First-principles data

Formula & Symmetry & Method & Result & lab value \\
\hline
Gd4GaSbS9 & Aea2 & PBE & a-axis length 13.639 Å; b lattice parameter 13.989 Å; c-axis lattice parameter 14.315 Å & a = 13.573, b = 13.896, c = 14.098 Å (293 K, diffraction, on the paper's own axes) \\
BiCuOSe & P4/nmm & PBE & bulk modulus B 75 GPa & bulk modulus 83 GPa (powder, synchrotron XRD in diamond anvil cell) \\